Simulation summary

aluminum orthovanadate [F4̄3m] by PBE0 -> calculated band gap 5.85 eV
Pd2BeSi [Fm-3m] by DFT (r2SCAN) -> energy of formation -0.46 eV per atom
AgBaSb [P6₃/mmc] by r²SCAN+rVV10 -> hole mass in the heaviest direction 0.609 mₑ, holes' distance to the next band at their edge 0.00 eV, limited density-of-states mass of the electrons 0.98 mₑ
ScHfNi2H6 [Amm2] by PBEsol, at 300 K with vibrations -> volume at 300 K with vibrations by PBEsol 7.77 Å³ per atom
BaTe₂O₆ [P312] by r²SCAN+rVV10 with independent particles and HSE06's gap, where absorption reaches 1 per μm (remark: by direct transitions alone, 0.41 eV above the indirect gap) -> photon energy at which absorption reaches 1 per μm 3.74 eV
ZnPtAs [F4̄3m] by DFT (r2SCAN) -> energy of formation -0.37 eV per atom
In₂CdI₄ [I4̄2m] by hybrid DFT (HSE06) -> calculated least direct gap 1.14 eV
PdRhO2 [P63/mmc] by DFT (r2SCAN) -> resistivity at 300 K 14.7 μΩ cm [lab value: PdRhO2 (R-3m): resistivity = 10 μΩ cm (in the basal plane, 300 K, ion-beam-patterned bar)]
cubic perovskite strontium zirconium oxide by DFT (r2SCAN) -> energy of formation -3.55 eV per atom [lab value: SrZrO3 (orthorhombic perovskite, Pnma): formation enthalpy = -1768 kJ/mol (powder, 298.15 K, emf third-law analysis combined with binary oxide data)]
Tl₂Te₂Br [Immm] by r²SCAN+rVV10 -> width of the clear window above the lowest plasmon 0.00 eV, width of the hyperbolic range of photon energy 2.17 eV, chroma C* 44, lightness L* 79, redness a* 1, yellowness b* 44
ThBiTe [P4/nmm] by r²SCAN+rVV10 -> energy of formation -1.09 eV per atom
barium tungsten oxide [I4₁/amd] by hybrid DFT (HSE06) -> calculated band gap 6.09 eV
AgTcMo₂Ti₄ [P4mm] by DFT (PBE) -> net moment 0.00 μB per atom
Nb₉O₂₅P [C2] by r²SCANh -> calculated least direct gap 3.74 eV, density 4.52 g/cm³
RbF₃ [R3̄m] by r²SCAN+rVV10 -> change of the mean refractive index with pressure 20.78 10⁻³ per GPa, largest stress-optic coefficient 39.52 per TPa, largest acousto-optic figure of merit for longitudinal sound 51.4 10⁻¹⁵ s³/kg, largest Brillouin figure n⁷p²/ρv 567.6 10⁻⁹ m² s/kg
CdLi₂SiO₄ [I4̄2m] by DD-r²SCANH with spin-orbit coupling -> excess of the least direct gap over the band gap by DD-r2SCANH 0.75 eV